Simulation summary

Formula  Space group  Case  Functional  Remark  Top optical phonon [cm⁻¹]  measured
BaTiP2O8  P-3m1  -  DFT-r2SCAN  without LO-TO splitting  1200  -
Na2TlInCl4  P2/m  -  DFT-PBEsol  without LO-TO splitting  169  -
rhombohedral HgPb3Se3Te  R3m  P = 8 GPa  DFT-PBEsol  without LO-TO splitting  162  -
ZnSc2In  Cmcm  -  DFT-PBEsol  without LO-TO splitting  269  -
cubic Ca2Ru  Fm-3m  -  PET-OMAD-S (machine-learned potential)  without LO-TO splitting  188  -
tetragonal Al2NP  P-4m2  -  DFT (LDA)  without LO-TO splitting  633  -
triclinic C2F6O3  P-1  P = 4.5 GPa  rVV10  without LO-TO splitting  1212  -
tetragonal BeHg3S4  I-42m  -  PET-OMAD-S (machine-learned potential)  without LO-TO splitting  502  -
trigonal Sn2GeSi5  P3m1  -  PET-OMat-S (machine-learned potential)  without LO-TO splitting  443  -
Ag2HgSnS3Se  Cm  +1% uniaxial strain along [010]  DFT-PBEsol  without LO-TO splitting  320  -
tetragonal Mg2GeO4 (magnesium orthogermanate)  I-42m  -  DFT-PBEsol  without LO-TO splitting  736  Mg2GeO4 (Fd-3m): highest zone-centre phonon = 777 cm⁻¹ (powder, Raman)
MoVS2Se2  P-6m2  -  rVV10  without LO-TO splitting  382  -
In3PAs2  Imm2  -  DFT-r2SCAN  without LO-TO splitting  310  -
tetragonal Ta2W2Ag  I4/mmm  -  MACE-MPA-0 (machine-learned potential)  doubtful: it relaxed to a cell whose proportions differ from the given one's by over 8%; without LO-TO splitting  157  -
Zr2RuIn  P4/mmm  at 4 GPa  DFT-PBEsol  without LO-TO splitting  217  -
orthorhombic Cu2SiO3  Cmc21  under biaxial strain of +1.6% in the (100) plane, other dimensions fixed  r²SCAN+D3(BJ)  without LO-TO splitting  1113  -